How well do first-principles methods describe TaO2 (I41/a)?

### Lattice constant a
| source | value | notes |
|---|---|---|
| HSE06 | 13.76 Å | calculated |
| r2SCAN | 13.75 Å | calculated |
| measured | 13.32 Å | diffraction |

### Lattice constant c
| source | value | notes |
|---|---|---|
| HSE06 | 5.916 Å | calculated |
| r2SCAN | 5.946 Å | calculated |
| measured | 6.12 Å | diffraction |

### Volume
| source | value | notes |
|---|---|---|
| PBEsol | 11.57 Å³/atom | calculated |
| r²SCAN+D3(BJ) | 11.64 Å³/atom | calculated |
| HSEsol | 11.46 Å³/atom | calculated |
| r²SCAN+SOC | 11.7 Å³/atom | calculated |
| r2SCAN | 11.71 Å³/atom | calculated |
| PET-OMat-S (machine-learned potential) | 11.99 Å³/atom | calculated |
| HSE06 | 11.67 Å³/atom | calculated |
| MACE-MPA-0 (machine-learned potential) | 11.96 Å³/atom | calculated |
| measured | 11.31 Å³/atom | diffraction |